Computed values

| Formula | Space group | System | expt. | Theory | Remark | Result |
|---|---|---|---|---|---|---|
| tungsten chloride WCl6 | R-3 | at 8 gigapascals | WCl6 (rhombohedral, R-3) at ambient pressure: density = 3.52 g/cm³ (298 K); WCl6 (α, R-3) at ambient pressure: a = 6.1, c = 16.71 Å | HSE06+D3 | - | cell length a 5.603 Å; lattice constant c 15.51 Å; ρ 4.683 g cm⁻³; average nearest-neighbour interatomic distance 2.254 Å; distance from chlorine to the closest atom in its first coordination shell 2.254 Å; longest Cl–neighbour distance in the first coordination sphere 2.254 Å |
| copper chromium oxide CuCrO2 | Cmcm | at 6 gigapascals | - | PBEsol | - | cell length a 2.911 Å; cell parameter along the b axis 4.788 Å; lattice constant c 11.52 Å; ρ 6.101 g cm⁻³; average nearest-neighbour interatomic distance 1.855 Å; distance from oxygen to the closest atom in its first coordination shell 1.823 Å |
| Cl6NaRbTe | P312 | under uniaxial strain of -1.2% in the [1-100] direction | - | r²SCAN | - | cell length a 6.952 Å; lattice constant c 7.131 Å; ρ 2.475 g cm⁻³; average nearest-neighbour interatomic distance 2.667 Å; distance from sodium to the closest atom in its first coordination shell 2.782 Å; longest Na–neighbour distance in the first coordination sphere 2.790 Å |
| 3R-NbSe2 | - | biaxial ε_∥ = -1%, (0001) plane | unstrained NbSe2 (3R, R3m): a = 3.45 Å; unstrained NbSe2 (hexagonal, P63/mmc): density = 6.3 g/cm³ (298 K) | r2SCAN+D3(BJ) | - | cell length a 3.424 Å; lattice constant c 19.22 Å; ρ 6.403 g cm⁻³; average nearest-neighbour interatomic distance 2.589 Å; distance from niobium to the closest atom in its first coordination shell 2.588 Å; longest Nb–neighbour distance in the first coordination sphere 2.592 Å |
| ordered Mg0.5Cd0.25Zn0.25O | R-3m | under uniaxial strain of +3% in the [0001] direction | - | PBEsol | - | cell length a 3.050 Å; lattice constant c 31.29 Å; ρ 5.739 g cm⁻³; average nearest-neighbour interatomic distance 2.160 Å; distance from magnesium to the closest atom in its first coordination shell 2.122 Å; longest Mg–neighbour distance in the first coordination sphere 2.138 Å |
| Mg-Hf-Ni-Pd compound Mg3Hf3NiPd5 | Cmm2 | at 16 gigapascals | - | r²SCAN | doubtful: the k-mesh, or the interpolation on it, may be too coarse | cell length a 4.344 Å; cell parameter along the b axis 13.03 Å; longest Mg–neighbour distance in the first coordination sphere 3.307 Å |
| ordered Mg0.8Zn0.2O | Immm | - | - | r²SCAN | - | cell length a 2.980 Å; cell parameter along the b axis 4.210 Å; lattice constant c 14.89 Å; ρ 4.311 g cm⁻³; average nearest-neighbour interatomic distance 2.096 Å; distance from oxygen to the closest atom in its first coordination shell 2.085 Å |
| tungsten aluminum oxide WAlO4 | Cmmm | under uniaxial strain of -3% in the [001] direction | unstrained WAlO4 (C2/m): density = 7.69 g/cm³ (single crystal) | r²SCAN | - | cell length a 6.360 Å; cell parameter along the b axis 6.713 Å; lattice constant c 2.742 Å; ρ 7.796 g cm⁻³; average nearest-neighbour interatomic distance 1.889 Å; distance from oxygen to the closest atom in its first coordination shell 1.870 Å |
| barium aluminum germanide Ba2Al7Ge | P-4m2 | - | - | r²SCAN | - | cell length a 4.628 Å; lattice constant c 11.03 Å; ρ 3.768 g cm⁻³; average nearest-neighbour interatomic distance 2.869 Å |
| strontium oxide SrO2 | C2/c | at 10 gigapascals | SrO2 (I4/mmm) at ambient pressure: density = 4.78 g/cm³ | PBEsol | - | cell length a 7.245 Å; cell parameter along the b axis 3.429 Å; lattice constant c 7.245 Å; ρ 5.295 g cm⁻³; average nearest-neighbour interatomic distance 1.800 Å; distance from oxygen to the closest atom in its first coordination shell 1.473 Å |
| β-SnTe | - | biaxial ε_∥ = -1%, (111) plane | unstrained SnTe (Fm-3m): a = 6.33 Å; unstrained SnTe (cubic, Fm-3m): density = 6.45 g/cm³ | PBEsol | - | cell length a 6.251 Å; ρ 6.700 g cm⁻³; average nearest-neighbour interatomic distance 3.126 Å; distance from tin to the closest atom in its first coordination shell 3.126 Å; longest Sn–neighbour distance in the first coordination sphere 3.126 Å; strain component in the direction normal to (111) 1.026 % |
| Ti-Co compound Ti3Co | Immm | - | - | r²SCAN | - | cell length a 3.068 Å; cell parameter along the b axis 4.367 Å; lattice constant c 8.822 Å; ρ 5.690 g cm⁻³; average nearest-neighbour interatomic distance 2.559 Å; distance from titanium to the closest atom in its first coordination shell 2.522 Å |
| ZnSeF | C2 | +0.8% biaxial strain in the (001) plane | - | HSE06 | - | cell length a 8.561 Å; cell parameter along the b axis 6.611 Å; lattice constant c 6.077 Å; ρ 3.910 g cm⁻³; average nearest-neighbour interatomic distance 2.082 Å; distance from fluorine to the closest atom in its first coordination shell 1.928 Å |
| Lu-Ir compound LuIr | P6_3/mmc | under uniaxial strain of -1.2% in the [0001] direction | - | r²SCAN | - | cell length a 4.352 Å; lattice constant c 5.247 Å; ρ 14.17 g cm⁻³; average nearest-neighbour interatomic distance 2.729 Å; distance from iridium to the closest atom in its first coordination shell 2.624 Å; longest Ir–neighbour distance in the first coordination sphere 2.834 Å |
| strontium calcium oxide SrCa2O3 | P-3m1 | at 4 gigapascals | - | r²SCAN | - | cell length a 3.443 Å; lattice constant c 8.461 Å; ρ 4.125 g cm⁻³; average nearest-neighbour interatomic distance 2.421 Å; distance from oxygen to the closest atom in its first coordination shell 2.404 Å; longest O–neighbour distance in the first coordination sphere 2.506 Å |
| BiPSc2 | P6_3/mmc | biaxial ε_∥ = +1.5%, (11-20) plane | - | r²SCAN | - | cell length a 3.953 Å; lattice constant c 13.77 Å; ρ 5.975 g cm⁻³; average nearest-neighbour interatomic distance 2.757 Å; distance from bismuth to the closest atom in its first coordination shell 3.023 Å; longest Bi–neighbour distance in the first coordination sphere 3.027 Å |
| titanium tin platinum sulfide TiSnPtS6 | R3 | biaxial ε_∥ = +2.4%, (0001) plane | - | r2SCAN+D3(BJ) | - | cell length a 6.271 Å; lattice constant c 16.83 Å; ρ 4.814 g cm⁻³; average nearest-neighbour interatomic distance 2.421 Å; distance from sulfur to the closest atom in its first coordination shell 2.398 Å; strain component in the direction normal to (0001) -2.560 % |
| ordered Al2As0.5Sb0.5Bi | P2/m | at 1 gigapascals | - | PBEsol | - | cell length a 6.772 Å; cell parameter along the b axis 3.876 Å; lattice constant c 7.249 Å; ρ 6.620 g cm⁻³; average nearest-neighbour interatomic distance 2.743 Å; distance from aluminum to the closest atom in its first coordination shell 2.649 Å |
| Ta-Pd compound TaPd2 | Immm | under uniaxial strain of -0.75% in the [001] direction | TaPd2 (Immm): a = 2.896, b = 3.79, c = 8.397 Å (diffraction, on the paper's own axes) | r²SCAN | - | cell length a 2.874 Å; cell parameter along the b axis 3.859 Å; lattice constant c 8.380 Å; ρ 14.07 g cm⁻³; average nearest-neighbour interatomic distance 2.775 Å; distance from tantalum to the closest atom in its first coordination shell 2.777 Å |
| Sr-Al-Sn compound SrAlSn3 | I4mm | - | - | PBEsol | - | cell length a 5.285 Å; lattice constant c 10.05 Å; ρ 5.573 g cm⁻³; average nearest-neighbour interatomic distance 2.905 Å |
| tantalum niobium tungsten phosphide TaNb2WP4 | Pmm2 | - | - | r²SCAN | - | cell length a 3.301 Å; cell parameter along the b axis 3.320 Å; lattice constant c 11.30 Å; ρ 9.046 g cm⁻³; average nearest-neighbour interatomic distance 2.508 Å |
| marcasite FeS2 | - | - | a = 4.445, b = 5.425, c = 3.386 Å (diffraction, on the paper's own axes), density = 4.89 g/cm³ (marcasite, from specific gravity) | r²SCAN | - | cell length a 4.428 Å; cell parameter along the b axis 5.401 Å; lattice constant c 3.380 Å; ρ 4.929 g cm⁻³; average nearest-neighbour interatomic distance 2.213 Å; distance from sulfur to the closest atom in its first coordination shell 2.205 Å |
| CsNa2CeCl6 | R3 | - | - | PBEsol | - | cell length a 7.272 Å; lattice constant c 19.71 Å; ρ 2.934 g cm⁻³; average nearest-neighbour interatomic distance 2.813 Å |
| Ti-Mo compound TiMo3 | Immm | - | - | r²SCAN | - | cell length a 3.160 Å; cell parameter along the b axis 4.424 Å; lattice constant c 8.936 Å; ρ 8.925 g cm⁻³; average nearest-neighbour interatomic distance 2.695 Å |